[r²SCAN+D3(BJ)] bismuth telluride chloride [P6₃mc, no. 186], sheet, 3 layers (remark: doubtful): conduction band minimum below the vacuum level = 6.62 eV
[GGA-PBEsol] silver gallium oxide [P3m1, no. 156], (11-20)-oriented surface, 6.3 Å film: VBM depth below vacuum = 6.16 eV
[MACE-MPA-0 (machine-learned potential)] Zn2Te3O8 [C2/c]: formation enthalpy = -1.36 eV per atom [measured: formation enthalpy -1722 kJ/mol (powder, 298.15 K, acid-solution calorimetry in 5 N HCl)]
[GGA-PBEsol] Hg₄TeSO₈ [P2, no. 3] (remark: doubtful: it includes the strain energy of another functional's geometry): formation enthalpy = -0.75 eV per atom
[GGA-PBE] manganese ditelluride [Pa-3, no. 205] (remark: not the ground state): density of electronic states g(E) within roughly 0.4 eV on either side of the Fermi level = 0.780 states/eV per atom, spin polarization ratio near the Fermi energy = -71.00 %, highest spin moment of any atom = 1.217 Bohr magnetons [measured: ordered moment 4.28 μB (for Mn, at 4 K)]
[GGA-PBEsol] Bi₂ScTiO₆ [R3, no. 146] (remark: doubtful: the cell and its end members may not have kept one structure): energy of mixing ΔE_mix (reference states: BiScO₃ and BiTiO₃, both in space group R3c) = 17.03 meV per atom
[r²SCAN+SOC] iridium dioxide, (100) film, about 9 Å thick: density of electronic states g(E) within roughly 0.2 eV on either side of the Fermi level = 0.605 states/eV per atom
[GGA-PBEsol] WIrO₄ [Cmmm, no. 65], (010)-oriented surface, 13.4 Å film: mean NN distance = 1.958 Å, geometric slab thickness excluding atomic radii = 12.52 Å, shortest nearest-neighbor distance = 1.910 Å